Computed values

Al2Te2Se in Imm2; r2SCAN; incompressibility 26 GPa
SiSe in Cmc21; r2SCAN+rVV10, harmonic; lowest zone-center optical phonon frequency from r2SCAN (imaginary modes shown as negative) 62 cm⁻¹; frequency of the top phonon branch at Γ at the r2SCAN level, ignoring LO-TO splitting 528 cm⁻¹; lowest r2SCAN vibrational frequency among modes that double the unit cell (negative for an imaginary mode) 19 cm⁻¹; most negative vibrational frequency with the r2SCAN meta-GGA (0 if all frequencies are real) 0 cm⁻¹; ω_max (r2SCAN) 528 cm⁻¹; mode-averaged phonon frequency ω_avg from the r2SCAN meta-GGA 245 cm⁻¹
AgCd2GaS4 in Pmn21; r2SCAN+rVV10; density ρ 4.76 g/cc; energy above the lowest-energy combination of other phases 0 meV atom⁻¹; crystal binding energy relative to isolated atoms 3.35 eV per atom [experimental value: density = 4.726 g/cm³ (orthorhombic, X-ray density)]
orthorhombic ZnSnN2 in Pna21, light: lamp, lifetime: 1, gap: HSE06, bands: semilocal, shift: -0.14; AMSET (on r2SCAN's bands) (remark: with an input set by hand); electron mobility μn in the solar cell 3882.8 cm²/(V s); μh in the photovoltaic cell 52.6 cm²/(V s)
orthorhombic SnLa3Si in Cmcm, No. 63; r2SCAN+rVV10; density ρ 6.39 g/cc; energy above the lowest-energy combination of other phases 70 meV atom⁻¹; crystal binding energy relative to isolated atoms 4.94 eV per atom; N(EF) 0.43 per eV per atom
orthorhombic MoWZr in Imma, No. 74; the RPA on a reaction (on r2SCAN's orbitals); energy released on reaction with solid S (RPA) 3.35 eV per S atom
orthorhombic Al2Fe2Bi2O9 in Pbam, No. 55; r2SCAN+U; total magnetic moment per atom 0.00 μ_B/atom
trigonal CuGdBr in P-3m1, No. 164; r2SCAN+rVV10; total magnetic moment per atom 0.00 μ_B/atom
half-Heusler RhZrSb, (210) facet; r2SCAN+rVV10 (remark: may be polar); specific surface energy 2.11 J/m²
hexagonal copper(II) sulfide, (21-30) facet; r2SCAN; vacuum work function 5.35 eV
AuBe5-type Cu5Zr; r2SCAN; formation energy from the elements -0.14 eV per atom
rock-salt sodium bromide in Fm-3m, No. 225; r2SCAN; atomic volume 26.3 Å³ per atom [experimental value: volume = 26.64 Å³/atom (diffraction)]
cubic perovskite strontium cobaltite; r2SCAN; formation energy from the elements -1.94 eV per atom
rhombohedral CaLiI3 in R-3, No. 148; r2SCAN+rVV10; formation energy from the elements -1.63 eV per atom
triclinic rubidium pyroselenite in P1, No. 1; derived from G0W0 from HSE06; band gap increase from HSE06 to G0W0 1.99 eV
orthorhombic barium disilicide; HSE06; calculated band gap Eg 1.22 eV [experimental value: band gap = 1.24 eV (diffuse reflectance)]